DFT results

Q: What does PBE0@PBE give for InGaAlN3 (space group Cm)?
A: The calculated direct band gap is 3.086 eV.

Q: What does PBE+U give for KFeHf2O6 (space group Amm2, orthorhombic) (remark: doubtful)?
A: The CBM effective mass is 6.19 m_0.

Q: What does PBEsol give for B20 RuGe (space group P2_13, cubic)?
A: The V/N is 14 Å^3/atom.

Task: estimate the MACE-MPA-0 (machine-learned potential) result for Ru2GeSi (space group P4/mmm, tetragonal) (-1% isotropic strain within the (110) plane).
Answer: E_strain 3.286 meV per atom and average in-plane stress (σ_xx + σ_yy)/2 (tensile > 0) -4.101 GPa

In the lab, unstrained LuGa3 (Pm-3m) shows a volume of 18.11 Å³/atom (diffraction).
Q: What does BLYP give for LuGa3 (space group Pm-3m, cubic) (uniaxially strained by +3% along [111])?
A: The V/N is 20 Å^3/atom.

Q: What does PBEsol give for GeSiO4 (space group I-4, tetragonal) (in the unit cell of SnSiO4)?
A: The CBM effective mass is 0.57 m_0.

Q: What does r2SCAN give for CdZn3S2Se2 (space group R3m)?
A: The cell parameter a is 3.987 Å, the unit cell dimension c is 39.29 Å, the mass density is 4.886 g/cc, the average nearest-neighbor distance ⟨d_NN⟩ is 2.394 Å, the min. S–1NN distance is 2.326 Å and the maximum first-shell bond length around sulfur is 2.505 Å.

Q: What does BLYP give for AuCu5Sn6 (space group C2/m, monoclinic) (-3% isotropic strain within the (010) plane)?
A: The calculated VBM–CBM gap is 0.0 eV.

Task: estimate the HSE06 result for a freestanding sheet of HfSe2 (both in-plane lattice constants changed by +1%).
Answer: calculated VBM–CBM gap 1.3 eV

Task: estimate the LDA (VWN) result for Ni2GaAl (space group P4/mmm, tetragonal).
Answer: density of states N(E) averaged over approximately E_F ± 0.2 eV 0.426 states/eV per atom and mean Fermi speed 6.923 10⁵ m/s

Task: estimate the PBE+D3 result for Na2BiSbO6 (space group R3, rhombohedral).
Answer: calculated VBM–CBM gap 1.8 eV

Q: What does PBE give for Hf2GeO6 (space group Immm) (remark: doubtful)?
A: The direction-averaged hole mass m_h (harmonic mean) is 1.032 m_0.

Task: estimate the PBEsol result for Na3Cr3GeO8 (space group P2/m, monoclinic) (uniaxially strained by +2% along [010]).
Answer: V/N 11 Å^3/atom

Q: What does PBE give for NaLiTa2O6 (space group R3, rhombohedral)?
A: The calculated direct band gap is 4.608 eV.

Task: estimate the PBE result for MnPtGeSi (space group P2_1, monoclinic) (remark: doubtful).
Answer: average nearest-neighbor distance ⟨d_NN⟩ 2.393 Å

Q: What does GFN1-xTB (tight binding) give for LiHgSi12 (space group P6/mmm)?
A: The calculated VBM–CBM gap is 0.0 eV.

Q: What does rev-vdW-DF2 give for NiCl2 (space group C2/m, monoclinic) (remark: not the ground state; doubtful)?
A: The CBM effective mass is 1.23 m_0.

Q: What does r2SCAN give for CaSrSn2O6 (space group Fm-3m, cubic)?
A: The mass density is 5.782 g/cc, the average nearest-neighbor distance ⟨d_NN⟩ is 2.190 Å, the cell parameter a is 8.091 Å and the ⟨d⟩ from the Ca site to its 12 NNs is 2.861 Å.

Task: estimate the PET-MAD-S 1.6 (machine-learned potential) result for HfZrNbN3 (space group Imm2, orthorhombic) (uniaxially strained by -1% along [100]).
Answer: E_strain 0.919 meV per atom and axial stress under uniaxial loading (tensile positive) -2.498 GPa

Q: What does r2SCAN give for SiSeBr2 (space group C2/m, monoclinic) (remark: doubtful: it includes the strain energy of another functional's geometry)?
A: The formation energy from the elements is -0.2 eV/atom.

When CuInSe2 (I-42d) is measured, the formation enthalpy is -200 kJ/mol.
Q: What does PET-MAD-S 1.6 (machine-learned potential) give for CuInSe2 (space group C2/m, monoclinic) (remark: doubtful)?
A: The formation energy from the elements is -0.4 eV/atom.

Task: estimate the LDA result for InAl3PAs3 (space group Pm, monoclinic) (uniaxial ε_[001] = -2.4%, ε_⊥ = 0).
Answer: CBM effective mass 0.27 m_0

Task: estimate the vdW-DF2 result for MnNiF4 (space group P4/nbm).
Answer: magnetic moment per atom 0.5 Bohr magnetons per atom

Task: estimate the PBE result for Co2MoVP4 (space group P-6m2, hexagonal) (uniaxial ε_[0001] = +3%, ε_⊥ = 0).
Answer: density of states N(E) averaged over approximately E_F ± 0.2 eV 0.486 states/eV per atom, E_strain 12.49 meV per atom and axial stress under uniaxial loading (tensile positive) 9.816 GPa